Computed values

Within DFT-r2SCAN, BaBeB4O8 in P63mc is found to have a calculated least direct gap of 6.43 eV.

Within DFT-r2SCAN, TiSrF6 in No. 87 is found to have a net magnetic moment of 0.0 μB/atom.

Within DFT-HSE06, Ba4Mn2As2Te3 in I4/mmm is found to have a calculated least direct gap of 1.42 eV and a calculated band gap with spin-orbit coupling of 1.24 eV.

Within r2SCAN+rVV10, MnTiSc3P5 in No. 6 (remark: the magnetic order is undecided) is found to have a largest atomic moment of 3.70 μB, a magnetisation of 0.25 T, a size of the spin polarisation at Fermi level of 12 % and a lead of parallel spins over the best other order of 0.0 meV per magnetic atom.

Within HSE06 fit to orders, Monte Carlo, Fe2BaS4 in No. 70 (remark: classical, and 1010 K with the quantum factor) is found to have a Néel temperature by the fit to orders in HSE06 of 718 K.

Within DFT-r2SCAN, W5Mn2B6 in Amm2 is found to have a bulk modulus of 282 GPa.

NbPt3Si in P4/nmm was studied in DFT-r2SCAN, where its formation energy equals -0.8 eV/atom.

Fe2ZnS4 in No. 40 was studied in DFT-HSE06, where its formation energy equals -0.6 eV/atom.

ZnTa in No. 194 was studied in DFT-r2SCAN, where its formation energy equals 0.2 eV/atom.

Within DFT-r2SCAN, Ru2Li2B3 in No. 139 is found to have a formation energy of 0.1 eV/atom.

ZrLuO3F in No. 4 was studied in DFT-r2SCAN, where its shear modulus equals 79 GPa and its Young's modulus equals 204 GPa.

Within DFT-r2SCAN, CuCa3O4 in No. 47 is found to have a volume of 13 Å³/atom.

Within r2SCAN+rVV10, Nb3V3S8 in Pmm2 is found to have a formation energy of -1.3 eV/atom.

Within DFT-r2SCAN, Al3NiNb2 in No. 194 is found to have a formation energy of -0.6 eV/atom.

MoFe2B4 in Immm was studied in DFT-r2SCAN, where its density equals 7.11 g/cm³, its energy above competing phases equals 30 meV/atom, its cohesive energy equals 5.99 eV/atom and its states at Fermi level equals 0.31 per eV per atom.

Within DFT-r2SCAN, CaSn8 in R-3m is found to have a volume of 34 Å³/atom.

Co2MnMo in No. 225 was studied in DFT-r2SCAN, where its volume equals 13 Å³/atom.

Within r2SCAN+rVV10, CrSb2 in Pnnm is found to have a net magnetic moment of 0.0 μB/atom. In experiments on CrSb2 (I4/mcm), the saturation moment per atom is 0.4 μB (saturation moment).

Ni2SbP in No. 14 was studied in r2SCAN+rVV10, where its volume equals 15 Å³/atom.

CrNbRuSe6 in C2/m was studied in r2SCAN+rVV10, where its volume equals 21 Å³/atom.

CuNaF3 in No. 2 was studied in DFT-r2SCAN, where its formation energy equals -2.3 eV/atom.

Within r2SCAN+rVV10, Pd3CoY4Sb4 in No. 215 is found to have a shear modulus of 50 GPa and a Young's modulus of 127 GPa.

Within r2SCAN+U, MnBeO2 in No. 152 is found to have a calculated least direct gap of 3.21 eV.

ZrRhMnO5 in No. 14 was studied in r2SCAN+U, where its formation energy equals -2.3 eV/atom.

Within r2SCAN+rVV10, GeSb2S7 in No. 1 is found to have a volume of 26 Å³/atom.

InMg2AgTe4 in No. 82 (light: sun, lifetime: 1, gap: HSE06, bands: semilocal) was studied in AMSET (on r2SCAN's bands), where its mobility of electrons in the cell equals 281.5 cm²/(V s) and its mobility of holes in the cell equals 41.2 cm²/(V s).

Ba2CuSe3 in P4/mmm was studied in DFT-r2SCAN, where its density equals 5.33 g/cm³, its energy above competing phases equals 24 meV/atom, its cohesive energy equals 4.24 eV/atom and its states at Fermi level equals 0.25 per eV per atom.

CaCl2F8 in No. 12 was studied in diffusion Monte Carlo on cohesion (with LDA's fixed nodes, against r2SCAN), where its correction by diffusion Monte Carlo to the cohesive energy equals -0.32 eV per atom.

Ga2O3 in No. 12 was studied in DFT-r2SCAN, where its volume equals 13 Å³/atom.

ZrAlLaO5 in No. 19 was studied in the learned potential PET-MAD, at its own relaxed structure and not DFT's, where its volume in a learned potential, at its own relaxed structure equals 13.21 Å³ per atom, its formation energy in a learned potential, at its own relaxed structures equals -3.576 eV per atom and its energy above rivals in a learned potential, at its own relaxed structures equals 99 meV per atom.

Within r2SCAN+rVV10, the (1 0 1) NO2 surface in No. 2 is found to have a surface energy of 0.2 J/m2.

Within DFT-r2SCAN, FePd2Al4 in R-3m is found to have a density of 6.03 g/cm³, a cohesive energy of 4.50 eV/atom and a states at Fermi level of 0.335 per eV per atom.